Compound & Space group & Case & Functional & Result & expt. \\
\hline
PdNiRbF5 & Amm2, No. 38 & transition: Néel & PBE force theorem, mean field & Néel temperature in the mean-field approximation (force theorem) 640 K & - \\
NaUVO6 & P3 & - & HSE06 & calculated lowest direct bandgap 3.20 eV & - \\
A15 PtNb3 & Pm-3n, No. 223 & - & r2SCAN & mean atomic volume 17.3 A^3/atom & volume 16.96 Å³/atom (diffraction) \\
CeNbO4 & C2/c & - & r2SCAN & K_0 117 GPa & - \\
TiTlF4 & P4/mmm, No. 123 & - & r2SCAN & magnetic moment 0.00 μ_B/atom & - \\
BePt2Na4 & I4/mmm, No. 139 & - & r2SCAN+rVV10 & mean atomic volume 22.1 A^3/atom & - \\
CuMn4S8 & R-3 & - & r2SCAN & D_calc 3.72 g/cc; cohesive energy (E_coh) 3.67 eV atom⁻¹; DOS at the Fermi level 0.169 per eV per atom & - \\
OsNi3O6 & R3, No. 146 & - & r2SCAN & largest atomic magnetic moment 1.51 μB; J_s 0.00 T; modulus of the electron spin polarization P(E_F) 100 % & - \\